In experiments on CuP2 (P21/c), the formation enthalpy is -121 kJ/mol (298 K).
Q: What does r2SCAN+D4 give for CuP2 (P21/c)?
A: The enthalpy of formation is -0.17 eV atom⁻¹.

In the lab, B2Nb (P6/mmm) shows a formation enthalpy of -247 kJ/mol, or -0.854 eV/atom (298 K, oxygen bomb calorimetry).
Q: What does vdW-DF3-opt2 give for hexagonal B2Nb?
A: The enthalpy of formation is -0.74 eV atom⁻¹.

Q: What does r2SCAN0 give for SSiZr (P4/nmm, #129)?
A: The enthalpy of formation is -1.43 eV atom⁻¹.

Q: What does PBE0 give for BFe14Y2 (P42/mnm, #136)?
A: The enthalpy of formation is -0.07 eV atom⁻¹.

Q: What does r2SCAN+D4 give for AsRb3S11Ta2 (Cc, #9)?
A: The enthalpy of formation is -0.99 eV atom⁻¹.

Q: What does vdW-DF-cx give for Ru2SiTi (Fm-3m, #225)?
A: The enthalpy of formation is -0.90 eV atom⁻¹.

As measured, As2U (P4/nmm) has a formation enthalpy of -251 kJ/mol (298 K).
Task: estimate the B3LYP result for As2U (P4/nmm, #129).
Answer: enthalpy of formation -1.06 eV atom⁻¹

In the lab, S3Y2 (P21/m) shows a formation enthalpy of -1180 kJ/mol (298 K).
Task: estimate the vdW-DF2 result for δ-S3Y2 (P21/m, #11).
Answer: enthalpy of formation -2.31 eV atom⁻¹